DFT results

We ran the learned potential PET-MAD, at its own relaxed structure and not DFT's on Zr7As8 (P4/mmm) and found that its volume V after geometry optimisation with a machine-learned force field is 21.30 Å³/atom, its formation energy from a machine learning potential at its own optimized geometries is -1.192 eV atom⁻¹ and its MLIP energy above competing phases (MLIP-relaxed structures) is 65 meV per atom. We ran the learned potential PET-MAD, at its own relaxed structure and not DFT's on Hf4B2O11 (C2/c) and found that its volume V after geometry optimisation with a machine-learned force field is 10.99 Å³/atom, its formation energy from a machine learning potential at its own optimized geometries is -3.407 eV atom⁻¹ and its MLIP energy above competing phases (MLIP-relaxed structures) is 46 meV per atom. When Ga14B11 (P1) is calculated with the learned potential PET-MAD, at its own relaxed structure and not DFT's, the volume V after geometry optimisation with a machine-learned force field is 14.15 Å³/atom, the formation energy from a machine learning potential at its own optimized geometries is 0.196 eV atom⁻¹ and the MLIP energy above competing phases (MLIP-relaxed structures) is 196 meV per atom. When SbPS4 (P2_1/c) is calculated with the learned potential PET-MAD, at its own relaxed structure and not DFT's, the volume V after geometry optimisation with a machine-learned force field is 29.46 Å³/atom, the formation energy from a machine learning potential at its own optimized geometries is -0.303 eV atom⁻¹ and the MLIP energy above competing phases (MLIP-relaxed structures) is 13 meV per atom. In the lab, SbPS4 (P-1) shows a volume of 25.58 Å³/atom (293 K, diffraction). We ran the learned potential PET-OMat, at its own relaxed structure and not DFT's on KNi5Cu3 (P2/c) and found that its volume V after geometry optimisation with a machine-learned force field is 17.45 Å³/atom, its formation energy from a machine learning potential at its own optimized geometries is 0.036 eV atom⁻¹ and its MLIP energy above competing phases (MLIP-relaxed structures) is 37 meV per atom. We ran the learned potential PET-MAD, at its own relaxed structure and not DFT's on Hg2Te (F-43m) and found that its volume V after geometry optimisation with a machine-learned force field is 30.92 Å³/atom, its formation energy from a machine learning potential at its own optimized geometries is 0.143 eV atom⁻¹ and its MLIP energy above competing phases (MLIP-relaxed structures) is 286 meV per atom. We ran the learned potential PET-MAD, at its own relaxed structure and not DFT's on ZrGe2N4 (I-42d) and found that its volume V after geometry optimisation with a machine-learned force field is 11.68 Å³/atom, its formation energy from a machine learning potential at its own optimized geometries is -0.582 eV atom⁻¹ and its MLIP energy above competing phases (MLIP-relaxed structures) is 130 meV per atom. When CuP3 (P-4m2) is calculated with the learned potential PET-MAD, at its own relaxed structure and not DFT's, the volume V after geometry optimisation with a machine-learned force field is 16.99 Å³/atom, the formation energy from a machine learning potential at its own optimized geometries is -0.073 eV atom⁻¹ and the MLIP energy above competing phases (MLIP-relaxed structures) is 77 meV per atom. We ran the learned potential PET-MAD, at its own relaxed structure and not DFT's on HfMo2 (I4/mmm) and found that its volume V after geometry optimisation with a machine-learned force field is 17.38 Å³/atom, its formation energy from a machine learning potential at its own optimized geometries is -0.139 eV atom⁻¹ and its MLIP energy above competing phases (MLIP-relaxed structures) is 23 meV per atom. When HfMo2 (Fd-3m) is measured, the volume is 17.93 Å³/atom (diffraction) and the formation enthalpy is -19.2 kJ/mol (powder, high-temperature direct synthesis calorimetry). When V2P3 (Cmcm) is calculated with the learned potential PET-OMATPES, at its own relaxed structure and not DFT's, the volume V after geometry optimisation with a machine-learned force field is 13.89 Å³/atom, the formation energy from a machine learning potential at its own optimized geometries is -0.655 eV atom⁻¹ and the MLIP energy above competing phases (MLIP-relaxed structures) is 76 meV per atom. When BaFe2TiO6 (Pnma) is calculated with the learned potential PET-OMATPES, at its own relaxed structure and not DFT's, the volume V after geometry optimisation with a machine-learned force field is 12.84 Å³/atom, the formation energy from a machine learning potential at its own optimized geometries is -2.398 eV atom⁻¹ and the MLIP energy above competing phases (MLIP-relaxed structures) is 78 meV per atom. When Zn2Ru2O5 (Pm) is calculated with the learned potential PET-MAD, at its own relaxed structure and not DFT's, the volume V after geometry optimisation with a machine-learned force field is 11.19 Å³/atom, the formation energy from a machine learning potential at its own optimized geometries is -1.263 eV atom⁻¹ and the MLIP energy above competing phases (MLIP-relaxed structures) is 66 meV per atom. We ran the learned potential PET-MAD, at its own relaxed structure and not DFT's on Ag2PtZrO5 (C2) and found that its volume V after geometry optimisation with a machine-learned force field is 13.29 Å³/atom, its formation energy from a machine learning potential at its own optimized geometries is -1.425 eV atom⁻¹ and its MLIP energy above competing phases (MLIP-relaxed structures) is 99 meV per atom. We ran the learned potential PET-OMATPES, at its own relaxed structure and not DFT's on BaCoNbN3 (Cmc2_1) and found that its volume V after geometry optimisation with a machine-learned force field is 14.35 Å³/atom, its formation energy from a machine learning potential at its own optimized geometries is -0.729 eV atom⁻¹ and its MLIP energy above competing phases (MLIP-relaxed structures) is 117 meV per atom. When MgNiN (P4_2/mmc) is calculated with the learned potential PET-OMATPES, at its own relaxed structure and not DFT's, the volume V after geometry optimisation with a machine-learned force field is 11.92 Å³/atom, the formation energy from a machine learning potential at its own optimized geometries is -0.365 eV atom⁻¹ and the MLIP energy above competing phases (MLIP-relaxed structures) is 147 meV per atom. When Cu2TeS (P-4m2) is calculated with the learned potential PET-MAD, at its own relaxed structure and not DFT's, the volume V after geometry optimisation with a machine-learned force field is 20.69 Å³/atom, the formation energy from a machine learning potential at its own optimized geometries is -0.197 eV atom⁻¹ and the MLIP energy above competing phases (MLIP-relaxed structures) is -7 meV per atom.